DFT results

When GeSi4C2 in R3m, rhombohedral ((0001) in-plane biaxial strain of +1.5%) is calculated with r²SCAN, the volume is 15 Å³ per atom.
We ran rev-vdW-DF2 on SiCl3At in Pmn21, orthorhombic and found that its volume is 34 Å³ per atom.
We ran rVV10 on C8H12O4 in P-1 (at 8 GPa) and found that its volume is 6 Å³ per atom. In the lab, C8H12O4 (P-1) at ambient pressure shows a volume of 8.83 Å³/atom (296 K, diffraction).
We ran PET-OMat-S (machine-learned potential) on Mg2Hg5Se2Te5 in R3m, rhombohedral and found that its volume is 34 Å³ per atom.
We ran HISS on LaYCu4Si4 in Cmmm, orthorhombic and found that its volume is 16 Å³ per atom.
We ran PET-OMat-S (machine-learned potential) on LiAgAlGaS4 in I-4, tetragonal and found that its volume is 21 Å³ per atom.
When Fe2InS2 in I4/mmm, tetragonal is calculated with PET-OMat-S (machine-learned potential), the volume is 18 Å³ per atom.
We ran LDA on MnAl in Pm-3m (-1.5% uniaxial strain along [111]) and found that its volume is 12 Å³ per atom.
We ran r²SCAN on KTiSe2 in C2/c and found that its volume is 31 Å³ per atom.
We ran SevenNet-l3i5+D3(BJ) (machine-learned potential) on C7H6BrN3O4S2 in P1, triclinic and found that its volume is 11 Å³ per atom.
When KAg3CdC6N6 in P312, trigonal ((0001) in-plane biaxial strain of +1.5%) is calculated with r²SCAN, the volume is 20 Å³ per atom.
When Li2SrSnSe4 in I-42m, tetragonal is calculated with PET-MAD-S 1.6 (machine-learned potential), the volume is 26 Å³ per atom.